1. indium antimonide (InSb), (111)-plane biaxial strain: +2%: PET-OMat-S (machine-learned potential) volume 37.5 Å^3/atom [expt.: unstrained InSb (F-43m): volume = 34.12 Å³/atom (diffraction)]
2. marcasite iron(II) disulfide, (001)-plane biaxial strain: +2%: r2SCAN volume 13.9 Å^3/atom [expt.: unstrained FeS2 (Pnnm): volume = 13.61 Å³/atom (diffraction)]
3. trigonal MgCdZn<sub>8</sub>Se<sub>10</sub> [P3m1], (10-10)-plane biaxial strain: +3%: r2SCAN volume 24.5 Å^3/atom
4. trigonal HgMg<sub>3</sub>S<sub>2</sub>Te<sub>2</sub> [P3m1]: PET-OMat-S (machine-learned potential) volume 29.0 Å^3/atom
5. monoclinic Y<sub>3</sub>Sc<sub>4</sub>N<sub>7</sub> [C2/m], (001)-plane biaxial strain: -2.4%: PET-OMat-S+D3(BJ) (machine-learned potential) volume 12.1 Å^3/atom
6. rhombohedral CrNbCSi [R3m]: MACE-MPA-0 (machine-learned potential) volume 12.5 Å^3/atom
7. trigonal Ga<sub>5</sub>BAs<sub>6</sub> [P3m1], (10-10)-plane biaxial strain: +3%: PBEsol volume 22.4 Å^3/atom
8. hexagonal GeSiO<sub>4</sub> [P6<sub>3</sub>]: WC volume 16.8 Å^3/atom
9. tetragonal Ge<sub>2</sub>Si [I-4m2], (110)-plane biaxial strain: +2%: r2SCAN volume 22.3 Å^3/atom
10. tetragonal TaNb<sub>2</sub>WRu<sub>2</sub> [P4mm], (110)-plane biaxial strain: +0.75%: r2SCAN volume 16.3 Å^3/atom
11. trigonal Cd<sub>4</sub>Hg<sub>2</sub>SSe<sub>5</sub> [P3m1], (11-20)-plane biaxial strain: -0.8%: PBE+D3 volume 28.5 Å^3/atom
12. ZrTi6PtSi8 [Pm]: PBEsol volume 14.9 Å^3/atom
13. W3ReS8 [P-6m2]: GFN1-xTB (tight binding) (remark: doubtful: it relaxed to a cell whose proportions differ from the given one's by over 8%) volume 17.2 Å^3/atom
14. trigonal Cu<sub>2</sub>MgSiO<sub>4</sub> [P-3m1]: PBE volume 11.0 Å^3/atom
15. orthorhombic MoW<sub>3</sub> [Ama2]: PBE volume 16.3 Å^3/atom
16. tetragonal CaMnBi<sub>2</sub> [P4/nmm], (110)-plane biaxial strain: -1%: PBEsol volume 25.6 Å^3/atom [expt.: unstrained CaMnBi2 (P4/nmm): volume = 28.05 Å³/atom (diffraction)]